{"formula": "Ga2TeSe", "sg": "No. 187", "xc": "BLYP+D3(BJ)", "remark": "doubtful: it relaxed to a cell whose proportions differ from the given one's by over 8%", "computed Eg [eV]": 0.00, "measured": "GaTe0.5Se0.5 (alloy, monoclinic, C2/m): band gap 1.8 eV (nanostructure, photoluminescence)"}
{"formula": "In2MnZnF6", "sg": "Fm-3m", "xc": "PBEsol+U", "computed Eg [eV]": 2.72}
{"formula": "Pb5ZnS3Te3", "sg": "P3m1", "case": "on the lattice of Pb5CdS3Te3", "xc": "r²SCANh", "computed Eg [eV]": 1.23}
{"formula": "fluorite-type PbO2", "case": "at 3 GPa", "xc": "LDA", "computed Eg [eV]": 0.00, "measured": "PbO2 (β, P42/mnm) at ambient pressure: optical gap 1.7 eV"}
{"formula": "CdSn3O4", "sg": "P4mm", "case": "on the lattice of MgSn3O4", "xc": "HSE06@PBE", "computed Eg [eV]": 0.64}
{"formula": "NiIr6Co2", "sg": "No. 69", "xc": "PBEsol", "computed Eg [eV]": 0.00}
{"formula": "LaScGeN2O2", "sg": "P3m1", "xc": "rSCAN", "computed Eg [eV]": 1.81}
{"formula": "MnS6F2", "sg": "No. 12", "case": "-3.6% (010) biaxial strain", "xc": "MS2", "computed Eg [eV]": 1.04}
{"formula": "Cs3H2F", "sg": "No. 69", "xc": "rSCAN", "computed Eg [eV]": 2.95}
{"formula": "O1-NiO2", "sg": "P-3m1", "case": "started as C2/m", "xc": "PBE0", "computed Eg [eV]": 3.01}
{"formula": "HfCdF6", "sg": "No. 123", "case": "-2.25% (001) biaxial strain", "xc": "LDA", "computed Eg [eV]": 0.00}
{"formula": "kawazulite (Bi2Te2Se)", "case": "uniaxial [11-20] strain of +4.5%, laterally clamped", "xc": "TM", "computed Eg [eV]": 0.26, "measured": "Bi2Te2Se (R-3m): band gap 0.3 eV (n-type)"}